Computed values

We ran r2SCAN+U on CaMnAl₂O₆ (space group P3₁12) and found that its magnetic moment per atom is 0.0 μ_B/atom.

When ordered In₀.₂₅Al₀.₇₅N (space group P2₁) is calculated with r²SCAN, the ρ is 4.54 g/cm³, the energy above the convex hull of competing phases is 19 meV/atom and the crystal binding energy relative to isolated atoms is 5.27 eV atom⁻¹.

We ran r2SCAN+rVV10 on BiSc2AlTe5 (space group P21/m) (no spin) and found that its cell volume per atom is 33 Å³ per atom.

When CoZnPF (space group P2₁/c) is calculated with r2SCAN+rVV10 (remark: the magnetic order is undecided), the magnetic moment per atom is 0.0 μ_B/atom.

We ran r2SCAN+rVV10 on Mn₂VS₃ (space group Pmmn) and found that its largest atom-resolved magnetic moment is 4.21 Bohr magnetons and its saturation magnetization is 0.00 T.

When Hf₃P₄ (space group Pm) is calculated with r2SCAN+rVV10, the formation enthalpy is -1.2 eV atom⁻¹.

When CuNiFeKrS₄ (space group P3̄) is calculated with r2SCAN+rVV10, the magnetic moment per atom is 0.3 μ_B/atom.

When NiPd₂ (space group P4/mmm) is calculated with r²SCAN, the shear modulus is 70 GPa and the tensile modulus is 187 GPa.

When CrPoI (space group P2₁/m) is calculated with r2SCAN+rVV10, the largest atom-resolved magnetic moment is 3.42 Bohr magnetons, the saturation magnetization is 0.00 T and the ferromagnetic stabilization energy relative to the lowest competing magnetic order is -24 meV per magnetic atom.

We ran r²SCAN on LuFe10Ge2 (space group Immm) and found that its cell volume per atom is 13 Å³ per atom.

In experiments on Rb2NaCrF6 (Fm-3m), the volume is 14.91 Å³/atom (diffraction). When Rb2NaCrF6 (space group Fm-3m) is calculated with r2SCAN+U, the cell volume per atom is 15 Å³ per atom.

We ran r2SCAN+rVV10 on Ca₃ScAlSb₄ (space group R3c) and found that its ρ is 4.32 g/cm³, its energy above the convex hull of competing phases is 59 meV/atom and its crystal binding energy relative to isolated atoms is 3.85 eV atom⁻¹.

We ran r²SCAN on BaTi₂PdAs₄ (space group Pmmn) and found that its magnetic moment per atom is 0.0 μ_B/atom.

We ran r²SCAN on Li2CaC4 (space group Pnma) and found that its shear modulus is 24 GPa and its tensile modulus is 63 GPa.

As measured, Al2Se3 (Cc) has a volume of 24.63 Å³/atom (diffraction). We ran r2SCAN+rVV10 on Al2Se3 (space group R3m) and found that its cell volume per atom is 23 Å³ per atom.

When Cr₆Pt (space group C2/m) is calculated with r²SCAN, the cell volume per atom is 14 Å³ per atom.